[r²SCAN] MnGd2C4 in I222: largest atom-resolved magnetic moment = 6.92 μB, saturation magnetisation μ_0M_s = 1.56 T, spin polarization ratio at the Fermi energy (absolute value) = 58 %, energy gain of the FM state over the most stable alternative spin configuration = -71 meV per magnetic atom
[G0W0@r2SCAN] MgS2O7 in P2_12_12_1, start: r²SCAN: minimum direct gap from r²SCAN-based G₀W₀ = 9.81 eV, minimum direct gap minus fundamental gap from G0W0 on top of r2SCAN = 0.00 eV
[r²SCAN] BePt2PdCa2 in C2/m: ΔH_f = -0.84 eV per atom
[r²SCAN] MgNb2B6 in P6/mmm: magnetic moment per atom = 0.00 μ_B/atom
[HSE06] Cs2PtTe2 in Cmcm: calculated bandgap energy = 0.94 eV
[r2SCAN+U+rVV10 fit to orders] MnBr2 in P-3m1: Curie-Weiss temperature from energy mapping = 6 K [lab value: Curie-Weiss temperature = -2 K (fit 70-180 K)]
[HSE06] HoScO3 in Cmcm (remark: 4f levels left out): calculated direct band gap = 4.19 eV [lab value: HoScO3 (Pnma): band gap = 5.95 eV (film, ellipsometry)]
[r2SCAN+U] CoBaTeO6 in P312: largest atom-resolved magnetic moment = 0.96 μB, saturation magnetisation μ_0M_s = 0.00 T, energy gain of the FM state over the most stable alternative spin configuration = -1 meV per magnetic atom
[PBE] Al8LaLi4 in I4/mmm: cell volume per atom = 18.4 Å3/atom
[HSE06] MoRh2O6 in P2: calculated direct band gap = 1.35 eV
[HSE06] Ac3LaTe6 in R-3c: calculated bandgap energy = 1.67 eV
[r²SCAN] Rh4CaSrAs4 in P4/mmm: ΔH_f = -0.86 eV per atom